Computed values

Q: What does HSE06 hybrid DFT give for MnGe4S5 (I4) (magnetic ordering: ferromagnetic)?
A: The largest spin moment on one atom is 4.506 μB.

Task: estimate the DFT-LDA result for Cr3Zn3O8 (chromium zinc oxide) (R-3m) (uud state).
Answer: largest spin moment on one atom 2.079 μB

When UPdSn (antiferromagnetic phase, P63mc) is measured, the ordered moment is 2 μB (for U).
Task: estimate the DFT (PBEsol) result for UPdSn intermetallic (P6_3/mmc) (remark: doubtful).
Answer: largest spin moment on one atom 2.169 μB

Q: What does HSE06 hybrid DFT give for LiTmS2 (lithium thulium sulfide) (R-3m)?
A: The largest spin moment on one atom is 1.990 μB.